Computed values

[DFT-PBE] brownmillerite-type Sr2In2O5, uniaxially strained by +1.6% along [100]: volume = 16.5 Å³ per atom; vs measured: unstrained Sr2In2O5 (Ima2): volume 15.46 Å³/atom (diffraction)
[DFT-PBEsol] zinc-blende magnesium telluride (remark: doubtful): volume = 33.3 Å³ per atom; vs measured: MgTe (P63mc): volume 32.42 Å³/atom (diffraction)
[PET-OMAD-S (machine-learned potential)] cubic strontium zirconate in Pm-3m, no. 221: volume = 14.1 Å³ per atom; vs measured: SrZrO3 (Pnma): volume 13.79 Å³/atom (diffraction)
[rigid-ion Morse (force field)] GeSi2O6 in C222, no. 21, under biaxial strain of +2.4% in the (100) plane: volume = 15.2 Å³ per atom
[DFT (LDA)] CoPd2NiGe4 in Pm, no. 6, uniaxially strained by -1.5% along [001]: volume = 14.0 Å³ per atom
[DFT (LDA)] Pd2NiPtGe4 in Pm, no. 6: volume = 15.1 Å³ per atom
[rSCAN] Pb2Zn2SeSTe2 in P3m1, no. 156 (remark: doubtful: the cell isn't fully relaxed): volume = 33.0 Å³ per atom
[DFT (LDA)] BSb (boron antimonide) in P4/nmm, no. 129: volume = 17.4 Å³ per atom
[DFT-PBE] Hg3B2Ge3C2 in P-6m2: volume = 17.9 Å³ per atom
[MACE-MPA-0 (machine-learned potential)] LaScTa2O8 in Cm, no. 8, uniaxially strained by +1% along [100]: volume = 14.0 Å³ per atom
[DFT (LDA)] Cd2HgSTe2 in Imm2, +1.6% uniaxial strain along [001]: volume = 30.5 Å³ per atom
[DFT (LDA)] Hf2Si3C3Sn2 in R3m, no. 160: volume = 16.0 Å³ per atom